Computed values

Compound & Symmetry & System & Functional & Volume [Å³ per atom] & measured \\
\hline
Mg3Sb2 & P-3m1 & -1.6% uniaxial strain along [0001] & GGA-PBEsol & 26 & unstrained Mg3Sb2 (P-3m1): volume 26.18 Å³/atom (diffraction) \\
Zn2HgPSb & No. 99 & - & GGA-PBE & 25 & - \\
39R-SiC & No. 160 & -1.5% isotropic strain within the (11-20) plane & GGA-PBEsol & 10 & unstrained SiC (P3m1): volume 10.33 Å³/atom (diffraction) \\
SiGe & No. 194 & - & GFN1-xTB (tight binding) & 19 & - \\